First-principles data

- BaCaCu4O6 (Pmm2): WC (remark: doubtful: it includes the strain energy of another functional's geometry) formation energy per atom -1.41 eV/atom
- La2PdPtGa4Al8 (I4/mmm): r2SCAN+rVV10 formation energy per atom -0.73 eV/atom
- silicon(IV) selenide (P2$_1$/c): HSE06+D3(BJ) (remark: doubtful: it includes the strain energy of another functional's geometry) formation energy per atom -0.49 eV/atom [expt.: SiSe2 (phase not stated): formation enthalpy = -177.6 kJ/mol (single crystal, 298.15 K, fluorine combustion calorimetry)]
- UIrAl (P-62m): PET-OMat-S (machine-learned potential) formation energy per atom -0.67 eV/atom
- CrPd9Au2 (I4/mmm), I4/mmm order with 56% unlike pairs: MACE-MPA-0 (machine-learned potential) formation energy per atom -0.06 eV/atom
- TiSnO$_3$ (I4/m): PBEsol formation energy per atom -2.42 eV/atom
- Al$_3$Sr$_3$Si$_2$SbO$_{14}$ (P321): r²SCAN formation energy per atom -3.15 eV/atom
- V2B (I4/mcm): MS-PBEl (remark: doubtful: it includes the strain energy of another functional's geometry) formation energy per atom -0.57 eV/atom
- C7H4I2Se (P21/m): LDA (remark: doubtful: it includes the strain energy of another functional's geometry) formation energy per atom 0.21 eV/atom
- RuTaGe (P-6m2): PBEsol formation energy per atom -0.39 eV/atom
- PtNiLi$_4$Se$_4$ (Cm): r²SCAN (remark: doubtful: it includes the strain energy of another functional's geometry) formation energy per atom -0.90 eV/atom
- GaCdSiN$_3$ (Cc): AM05 (remark: doubtful: it includes the strain energy of another functional's geometry) formation energy per atom -0.70 eV/atom
- Ir$_2$PdSi$_2$ (P-3m1): TM formation energy per atom -0.58 eV/atom
- NiMg$_2$ (I4/mcm): PET-OMat-S (machine-learned potential) formation energy per atom -0.16 eV/atom [expt.: NiMg2 (P6222): formation enthalpy = -39.57 kJ/mol (calorimetry)]
- Sc$_4$CGa$_2$ (I4/mmm): r²SCAN formation energy per atom -0.64 eV/atom
- IrSb$_2$ (Fm-3m): PET-MAD-S 1.6 (machine-learned potential) formation energy per atom -0.12 eV/atom
- YInCu2Te4 (P2/m): WC (remark: doubtful: it includes the strain energy of another functional's geometry) formation energy per atom -0.41 eV/atom
- Mo5Ru3Ni2 (Cm): LDA (remark: doubtful: it includes the strain energy of another functional's geometry) formation energy per atom 0.11 eV/atom
- GaInTeS (R3m), Cm order with 100% unlike pairs: PET-OMat-S (machine-learned potential) (remark: doubtful: it includes the strain energy of another functional's geometry) formation energy per atom -0.41 eV/atom
- NiScLiSi (F-43m): LDA formation energy per atom -0.73 eV/atom
- lead diphosphate (C2/m): HSE06 (remark: doubtful: it includes the strain energy of another functional's geometry) formation energy per atom -2.05 eV/atom
- Cd5Pb3S7Te (Cm): MACE-MPA-0 (machine-learned potential) formation energy per atom -0.49 eV/atom
- Al$_4$NiCo$_5$Ti$_2$ (I4/mmm): HSE06 formation energy per atom -0.37 eV/atom
- Zn$_2$PtY$_3$ (P-3m1): HSE06 (remark: doubtful: it includes the strain energy of another functional's geometry) formation energy per atom -0.74 eV/atom
- Ag$_2$MgSiS$_2$TeSe (Cc): TM (remark: doubtful: it includes the strain energy of another functional's geometry) formation energy per atom -0.31 eV/atom
- lithium aluminum diselenide (I-42d): HSE06 (remark: doubtful: it includes the strain energy of another functional's geometry) formation energy per atom -1.25 eV/atom
- La$_2$Na$_2$NCl$_5$ (I4/mmm): HSE06+D3(BJ) (remark: doubtful: it includes the strain energy of another functional's geometry) formation energy per atom -1.86 eV/atom
- MoInO4 (Cmmm): PBEsol formation energy per atom -1.82 eV/atom
- GaPd$_2$ (C2/m): HSE06 formation energy per atom -0.77 eV/atom [expt.: GaPd2 (Pnma): formation enthalpy = -193 kJ/mol (give or take 0.021, by high-temperature direct synthesis calorimetry)]
- Ga$_2$CuHf$_6$ (P-62m): r²SCAN formation energy per atom -0.33 eV/atom
- Mg2Hg2Se3S (Pm): HSE06 formation energy per atom -0.85 eV/atom
- ScInGaNiO6 (R3): PBEsol formation energy per atom -1.90 eV/atom